Simulation summary

As measured, AlP (F-43m) has an electronic permittivity of 7.6 (cubic) and a refractive index of 3 (zincblende, 298 K). When cubic aluminum monophosphide is calculated with PBEsol+D3(BJ), the average ε∞ is 8.344, the n∞ (orientational average) is 2.889 and the ne − no is 0.000.

When monoclinic As4Te5 (P2_1/m) is calculated with rev-vdW-DF2, the cell volume per atom is 32.0 Å³/atom.

Experiment gives MnTe2 (Pa-3) a volume of 27.89 Å³/atom (diffraction). When rhombohedral manganese ditelluride (R-3m) is calculated with LDA, the cell volume per atom is 23.7 Å³/atom.

When orthorhombic Ta2NbW5 (Fmm2) is calculated with r²SCAN, the cell volume per atom is 16.5 Å³/atom.

We ran HSE on orthorhombic PdPtSi2 (Pmc2_1) and found that its Debye temperature derived from elastic moduli is 369.9 K.

When rhombohedral CaZnGe2O6 (R-3) is calculated with HSE, the C13 is 37.00 GPa, the C33 is 183.4 GPa, the C44 is 31.49 GPa, the Poisson's ratio (Voigt–Reuss–Hill average) is 0.283, the polycrystalline longitudinal sound velocity is 6.643 km/s and the aggregate shear-wave velocity VS is 3.653 km/s.

When tetragonal Ti4Mn3Pd (P4/mmm) (+0.8% uniaxial deformation along [110]) is calculated with SevenNet-l3i5 (machine-learned potential), the cell volume per atom is 14.0 Å³/atom.

When HfTaSnTe6 (P3m1) (+2% uniaxial strain along [11-20]) is calculated with r2SCAN+D3(BJ), the calculated E_gap is 0.00 eV.